When Au2InAlS2Se2 (C2) (ε_biax = -3% in the (010) plane, all other strains zero) is calculated with GGA-PBEsol, the mean electronic relative permittivity is 9.028 and the long-wavelength refractive index (mean over directions) is 3.005.
We ran r²SCAN on Lu2ScInGaN5 (Imm2) and found that its volume is 12.1 Å³/atom.
When RbNaCdS2 (I-4m2) is calculated with HSE, the calculated smallest direct gap is 2.563 eV.
We ran rVV10 on Pb2TeBr2 (R-3m) and found that its elastic constant C13 is 18.03 GPa, its elastic constant C33 is 27.60 GPa, its elastic constant C44 is 14.05 GPa and its Poisson's ratio (Hill average) is 0.294.
When Ti4Al3Ag (I4/mmm) is calculated with r²SCAN, the volume is 16.2 Å³/atom.
When La3P2Se (C2/m) is calculated with optB88-vdW, the density of states within about 0.4 eV of the Fermi level is 0.362 states/eV per atom.
When Bi2VO5 (Cmc21) is calculated with AM05, the net magnetic moment is 0.12 μB/atom.
We ran HSE03 on Ta4Mo (R-3m) and found that its volume is 17.5 Å³/atom.
We ran HSE12s on BaAl2S2Se2 (Cccm) (remark: doubtful) and found that its mean electron effective mass is 0.68 m_e.
We ran GGA-PBEsol on Al3PN2 (P3m1) and found that its bulk modulus is 128 GPa.
We ran rev-vdW-DF2 on Sr2Ca2SbBiO (I4mm) (-1% strain applied along the [001] axis) and found that its calculated band gap is 0.71 eV.
When 15R-ZnS (R3m) is calculated with HSE, the calculated smallest direct gap is 3.452 eV. In experiments on ZnS (cubic, F-43m), the band gap is 3.8 eV (single crystal).
When SrGaB2O6 (R-3) ((0001)-plane biaxial strain: +0.5%) is calculated with GGA-PBEsol, the lowest optical phonon at the zone centre (negative if imaginary) is 122.9 cm⁻¹.
We ran GGA-PBEsol on PdIn2 (I4/mcm) (remark: without LO-TO splitting) and found that its highest zone-center phonon frequency is 207 cm-1.
When B3 BeS (-1% strain applied along the [110] axis) is calculated with GGA-PBEsol (remark: without LO-TO splitting), the highest zone-center phonon frequency is 583 cm-1.
When Hg2Zn2TeS3 (Cm) is calculated with TPSSh, the calculated band gap is 0.28 eV.
When SiO2 (P21/c) ((100)-plane biaxial strain: -1.5%) is calculated with r2SCAN+D4, the mean electronic relative permittivity is 2.201 and the long-wavelength refractive index (mean over directions) is 1.483. In experiments on unstrained SiO2 (amorphous), the electronic permittivity is 2.13 (293 K, square of refractive index). In experiments on unstrained SiO2 (quartz), the refractive index is 1.544 (at 589 nm, single tabulated index).
When L12-ordered CrPt3 ((110)-plane biaxial strain: +2.25%) is calculated with r²SCAN, the net magnetic moment is 0.77 μB/atom. Experimentally, unstrained Cr0.25Pt0.75 (Pm-3m) has a saturation moment per atom of 0.63 μB (spontaneous magnetization).
When Ba2SrSiCl2 (Immm) is calculated with rVV10, the formation energy is -1.57 eV/atom.
We ran HSE12 on In2N (P63mc) (lattice fixed to that of Sc2N) (remark: without LO-TO splitting) and found that its highest zone-center phonon frequency is 358 cm-1.
We ran MS-PBEl on Mg2HgZn2S5 (I-4m2) (at 1.5 GPa) and found that its volume is 22.0 Å³/atom.
When GeSi3 (R3m) (+0.8% biaxial strain in the (0001) plane) is calculated with HSE, the calculated smallest direct gap is 1.654 eV.
We ran CAM-B3LYP on Ca4SeTe3 (Cmmm) and found that its lowest optical phonon at the zone centre (negative if imaginary) is 65.60 cm⁻¹.
We ran HSE on Al3B2NAs4 (R3m) and found that its calculated band gap is 0.00 eV.